Simulation summary

crystal	space group	system	theory	result	measured
cubic barium stannate	-	-	rVV10	isotropic shear modulus 89.6 GPa; isotropic Young's modulus 220 GPa; isotropic Poisson's ratio 0.230; elastic constant C11 254 GPa; elastic constant C12 76.8 GPa; elastic constant C13 76.8 GPa	shear modulus = 99.9 GPa (cubic, ceramic, 298 K, about 95% dense), Young's modulus = 244 GPa (ceramic, 298 K, 95% dense), Poisson's ratio = 0.221 (polycrystal, 95% dense, ultrasonic pulse-echo)
boron subphosphide (B₆P)	R3̄m	-	vdW-DF-cx	lattice constant a 5.994 Å; lattice constant c 11.838 Å	a = 5.99, c = 11.84 Å (rhombohedral)
huntite-type gadolinium iron borate	-	structure from r2SCAN with a Hubbard U correction	LC-ωPBE	calculated band gap 9.2 eV	-
B2 nickel monoaluminide	-	-	DFT (r2SCAN)	bulk modulus 178 GPa	bulk modulus = 158 GPa
calomel (mercurous chloride)	-	geometry: r2SCAN-rVV10	QSGW with the vertex	calculated least direct gap 4.47 eV	-
alpha-tungsten monoboride	I4₁/amd	-	optB86b-vdW	bulk modulus 350 GPa	bulk modulus = 381 GPa (powder, radial X-ray diffraction in a diamond anvil cell to 36 GPa)
L21 SnTiCo₂	-	-	B3LYP	volume 14 Å³ per atom	volume = 13.91 Å³/atom (diffraction)
zinc-blende BP	F-43m	-	AM05	formation energy -0.4 eV per atom	formation enthalpy = -27.6 kcal/mol (cubic, 298 K)